Within HSE03, a (010) slab of ScAlN2 (C2/m, No. 12) (7.6-Å-thick slab) is found to have a computed minimum direct energy gap of 1.691 eV.

Ga2SeS (Pmn2_1, No. 31) was studied in PBE0@PBE, where its computed minimum direct energy gap equals 3.126 eV.

A (110)-oriented slab of disilicon dinitride oxide (~9 Å thick, outermost N replaced by As) was studied in HSE06@PBE, where its computed minimum direct energy gap equals 2.186 eV.

A (100) slab of low cristobalite (silicon(IV) oxide) (7.5-Å-thick slab) was studied in PBE+D3(BJ), where its computed minimum direct energy gap equals 5.713 eV. Experimentally, bulk SiO2 (P42/mnm) has an optical gap of 8.75 eV (single crystal, 290 K, optical absorption threshold).